With DFT-PBE, we obtain for In5GaAlN7 in #160 (+2.4% (0001) biaxial strain) a lattice constant a of 3.534 Å, a lattice constant c of 58.86 Å, a density of 6.015 g/cm³, a mean distance to the nearest neighbour of 2.092 Å, a shortest distance from Al to its first shell of neighbours of 1.878 Å and a longest distance from Al to its first shell of neighbours of 2.104 Å.
Calculations on ordered LiCl0.5I0.5 in #166 (-1.2% (10-10) biaxial strain) with DFT (LDA) yield a lattice constant a of 3.872 Å, a lattice constant c of 18.40 Å, a density of 3.715 g/cm³, a mean distance to the nearest neighbour of 2.631 Å, a shortest distance from Cl to its first shell of neighbours of 2.568 Å and a longest distance from Cl to its first shell of neighbours of 2.632 Å.
Calculations on IrO2 in P42/mnm (-1.5% uniaxial strain along [001]) with DFT-PBEsol yield a lattice constant a of 4.492 Å, a lattice constant c of 3.103 Å, a density of 11.89 g/cm³, a mean distance to the nearest neighbour of 1.951 Å, a shortest distance from O to its first shell of neighbours of 1.951 Å and a longest distance from O to its first shell of neighbours of 1.977 Å. As measured, unstrained IrO2 (P42/mnm) has a density of 11.7 g/cm³. As measured, unstrained IrO2 (rutile, P42/mnm) has a = 4.49, c = 3.14 Å.
With DFT-PBEsol, we obtain for Zn7S4Se3 in #160 (-1.2% (0001) biaxial strain) a lattice constant a of 3.827 Å, a lattice constant c of 66.99 Å, a density of 4.824 g/cm³, a mean distance to the nearest neighbour of 2.347 Å, a shortest distance from Se to its first shell of neighbours of 2.393 Å and a longest distance from Se to its first shell of neighbours of 2.437 Å.
With DFT-PBE, we obtain for Ca3CdCu2O6 in P2/m a lattice constant a of 5.073 Å, a lattice constant b of 4.064 Å, a lattice constant c of 7.574 Å, a density of 4.875 g/cm³, a mean distance to the nearest neighbour of 2.073 Å and a β of the conventional cell of 96.19 °.
With DFT-PBE, we obtain for rutile-type MgF2 (TiO2 (rutile) type input geometry) a lattice constant a of 4.696 Å, a lattice constant c of 3.091 Å, a density of 3.035 g/cm³, a mean distance to the nearest neighbour of 2.016 Å and a shortest distance from Mg to another atom of 2.016 Å. As measured, MgF2 (P42/mnm) has a = 4.623, c = 3.052 Å (tetragonal, 298 K) and a density of 3.13 g/cm³ (tetragonal).
With PBE+D3(BJ), we obtain for Pt2SSe3 in Cm (-1.6% biaxial strain in the (100) plane) a lattice constant a of 11.67 Å, a lattice constant b of 3.664 Å, a lattice constant c of 6.345 Å, a density of 9.609 g/cm³, a mean distance to the nearest neighbour of 2.456 Å and a shortest distance from S to its first shell of neighbours of 2.403 Å.
With DFT-PBE, we obtain for Ca2FeMoBi4 in P-4m2 (at 4.5 GPa) a lattice constant a of 4.345 Å, a lattice constant c of 10.39 Å, a density of 9.040 g/cm³, a mean distance to the nearest neighbour of 2.961 Å, a shortest distance from Mo to its first shell of neighbours of 2.785 Å and a longest distance from Mo to its first shell of neighbours of 3.072 Å.
With DFT-PBE, we obtain for Fe in I4/mmm (-1.5% biaxial strain in the (001) plane) a lattice constant a of 2.394 Å, a lattice constant c of 3.746 Å, a density of 8.638 g/cm³, a mean distance to the nearest neighbour of 2.394 Å, a shortest distance from Fe to its first shell of neighbours of 2.394 Å and a longest distance from Fe to its first shell of neighbours of 2.525 Å. Experimentally, unstrained Fe (Im-3m) has a density of 7.874 g/cm³ (at STP).
Calculations on BaSrZr2O6 in #44 (at a pressure of 4 GPa) with DFT (r2SCAN) yield a lattice constant a of 5.843 Å, a lattice constant b of 8.219 Å, a lattice constant c of 5.866 Å, a density of 5.934 g/cm³, a mean distance to the nearest neighbour of 2.186 Å and a shortest distance from Sr to its first shell of neighbours of 2.550 Å.
Calculations on Se5S in #1 with r²SCAN+D3(BJ) (remark: doubtful) yield a lattice constant a of 4.307 Å.
Calculations on FeVO4 in Cmcm with DFT-PBEsol yield a lattice constant a of 5.620 Å, a lattice constant b of 8.214 Å, a lattice constant c of 6.102 Å, a density of 4.027 g/cm³, a mean distance to the nearest neighbour of 1.750 Å and a shortest distance from V to its first shell of neighbours of 1.676 Å. In experiments on it, a = 5.628, b = 8.272, c = 6.112 Å (on the paper's own axes). In experiments on FeVO4 (P-1), the density is 3.6 g/cm³.
With DFT-PBEsol, we obtain for MnFePtNi in #47 (+1.5% axial strain in the [001] direction) a lattice constant a of 3.619 Å, a lattice constant b of 3.641 Å, a lattice constant c of 3.736 Å, a density of 12.30 g/cm³, a mean distance to the nearest neighbour of 2.567 Å and a shortest distance from Pt to its first shell of neighbours of 2.567 Å.
With DFT (r2SCAN), we obtain for Li4HfCO6 in C2 (at 16 GPa) (remark: doubtful) a lattice constant a of 9.033 Å.
Calculations on half-Heusler LiInSn with DFT-PBEsol yield a lattice constant a of 6.681 Å, a density of 5.357 g/cm³ and a mean distance to the nearest neighbour of 2.893 Å. Experiment gives LiInSn (F-43m) a = 6.676 Å (powder, diffraction).
With DFT-PBEsol, we obtain for KBiHf2O6 in #38 (+1.5% (100) biaxial strain) a lattice constant a of 8.154 Å, a lattice constant b of 5.835 Å, a lattice constant c of 5.977 Å, a density of 8.186 g/cm³, a mean distance to the nearest neighbour of 2.130 Å and a shortest distance from Hf to its first shell of neighbours of 2.007 Å.
Calculations on Ca2TiSnO6 in Pmm2 with DFT-PBE yield a lattice constant a of 3.952 Å, a lattice constant b of 7.863 Å, a lattice constant c of 4.206 Å, a density of 4.355 g/cm³ and a mean distance to the nearest neighbour of 2.026 Å.
Calculations on NbWV2O8 in #10 (+1.5% axial strain in the [100] direction) with DFT-PBE yield a lattice constant a of 4.819 Å, a lattice constant b of 2.927 Å, a lattice constant c of 9.409 Å, a density of 6.341 g/cm³, a mean distance to the nearest neighbour of 1.973 Å and a shortest distance from O to its first shell of neighbours of 1.936 Å.
With DFT-PBE, we obtain for HfNF in P-1 (+2% biaxial strain in the (001) plane) a lattice constant a of 5.685 Å, a lattice constant b of 5.725 Å, a lattice constant c of 5.739 Å, a density of 8.293 g/cm³, a mean distance to the nearest neighbour of 2.080 Å and a shortest distance from F to its first shell of neighbours of 2.107 Å.
Calculations on ordered Hf0.75Ti0.25W2 in #160 (+1.6% axial strain in the [0001] direction) with DFT-PBE yield a lattice constant a of 5.338 Å, a lattice constant c of 26.70 Å, a density of 15.53 g/cm³, a mean distance to the nearest neighbour of 2.828 Å, a shortest distance from W to its first shell of neighbours of 2.666 Å and a longest distance from W to its first shell of neighbours of 2.717 Å.
With DFT-PBEsol, we obtain for SrCaTi2O6 in #121 (at a pressure of 12 GPa) a lattice constant a of 5.295 Å, a density of 4.903 g/cm³, a mean distance to the nearest neighbour of 2.021 Å and a mean distance from the Ti site to its 6 nearest neighbours of 1.921 Å.
With DFT-PBEsol, we obtain for Sc5AlIn2N8 in #3 (-2.25% (001) biaxial strain) a lattice constant a of 5.367 Å, a lattice constant b of 6.163 Å, a lattice constant c of 5.533 Å, a density of 5.689 g/cm³, a mean distance to the nearest neighbour of 2.152 Å and a shortest distance from In to its first shell of neighbours of 2.242 Å.
With DFT-PBEsol, we obtain for ordered CsCl0.5Br0.5 in #123 (+1.2% (001) biaxial strain) a lattice constant a of 4.203 Å, a lattice constant c of 8.277 Å, a density of 4.329 g/cm³, a mean distance to the nearest neighbour of 3.601 Å, a shortest distance from Cs to its first shell of neighbours of 3.580 Å and a longest distance from Cs to its first shell of neighbours of 4.283 Å.
With PBE+U, we obtain for CrMn2AsO7 in #8 a lattice constant a of 6.439 Å, a lattice constant b of 8.842 Å, a lattice constant c of 4.991 Å and a β of the conventional cell of 101.0 °.